First-principles data

Cs₂Se (P6₃/mmc, no. 194); PET-MAD-S 1.6 (machine-learned potential); atomic volume: 41.0 Å³/atom
RuFe (Pm3̄m, no. 221); LAK (remark: doubtful: it includes the strain energy of another functional's geometry); E_f: 0.01 eV/atom
EuCaMn₄P₄ (P2/m, no. 10), +0.8% isotropic strain within the (001) plane; PBE; atomic volume: 17.2 Å³/atom
PtZrS₄, two-dimensional crystal; PBEsol; EA: 4.89 eV
Mg2Zn3O5 (Imm2), +0.5% biaxial strain in the (010) plane; MACE-MPA-0+D3(BJ) (machine-learned potential); atomic volume: 12.1 Å³/atom
stishovite (SiO₂) (P4₂/mnm, no. 136); PBEsol; atomic volume: 7.9 Å³/atom; vs experimental value: volume = 7.77 Å³/atom (diffraction)
SrCaTiMnO6 (Pmmm); PBEsol; a: 3.825 angstrom; lattice constant b: 5.360 angstrom; cell length c: 5.373 angstrom; volumetric mass density: 4.921 g cm⁻³; mean nearest-neighbour distance: 2.042 angstrom; shortest Ti–neighbor distance in the first coordination shell: 1.913 angstrom
ordered W₀.₅Mo₀.₅O₃, two-dimensional crystal; PBE; a: 3.724 angstrom; lattice constant b: 3.853 angstrom; mean nearest-neighbour distance: 1.786 angstrom; vertical distance between the top and bottom atoms: 6.438 angstrom
Zn2Hg2Se3Te (Pm); PBEsol; atomic volume: 26.9 Å³/atom
double perovskite Sr₂GdRuO₆; PBE+U; maximum atom-resolved spin moment: 6.840 Bohr magnetons
Sc₂Zr₂O₇ (Fd3̄m, no. 227); r2SCAN+D3(BJ); shear modulus (VRH average): 87.73 GPa; E_VRH: 226.8 GPa; second-order elastic constant C11: 348.3 GPa; second-order elastic constant C12: 98.93 GPa; second-order elastic constant C44: 69.12 GPa
WS₂, two-dimensional crystal, ε_biax = +2% in plane; r2SCAN; EA: 4.35 eV
WNb₂CrN₄ (P3̄m1, no. 164); LDA (remark: not the ground state); magnetic moment per atom: 0.00 μ_B/atom
Eu₃Pd₇BC (P6₃/mmc, no. 194); PBE+U; maximum atom-resolved spin moment: 6.760 Bohr magnetons
BeCo2Ge (Fm-3m); PBEsol; atomic volume: 10.0 Å³/atom
WMoSeTe3 (P3m1), +1% biaxial strain in the (0001) plane, other dimensions held; LDA; hole effective mass (harmonic mean over directions): 1.269 m₀
GaAl₆SbAs₆ (Cm, no. 8); r2SCAN (remark: doubtful); electron effective mass m*: 0.32 m₀
MgTiO₃ (P4mm, no. 99); MACE-MPA-0+D3(BJ) (machine-learned potential); atomic volume: 12.6 Å³/atom; vs experimental value: MgTiO3 (R-3): volume = 10.25 Å³/atom (diffraction)
LuBiAl₂O₆ (R3, no. 146), +2.4% isotropic strain within the (0001) plane; PBEsol; hole effective mass (harmonic mean over directions): 1.572 m₀
Cu2ZnSnS4 (I-4), -2.4% biaxial strain in the (001) plane; PBEsol; calculated energy gap: 0.16 eV
L10 AuAg (P4/mmm, no. 123), +3% axial strain in the [100] direction; LDA; density of electronic states g(E) within roughly 0.2 eV on either side of the Fermi level: 0.297 states/eV per atom; average electron speed at the Fermi level: 12.42 10⁵ m/s
tetragonal BaO₂ (I4/mmm, no. 139); LAK; atomic volume: 17.1 Å³/atom; vs experimental value: volume = 16.33 Å³/atom (diffraction)
CdInGaS₄ (P222, no. 16); PBEsol; E_f: -0.64 eV/atom
PbLa₂TiO₆ (R3̄, no. 148); LDA (remark: doubtful); electron effective mass m*: 3.33 m₀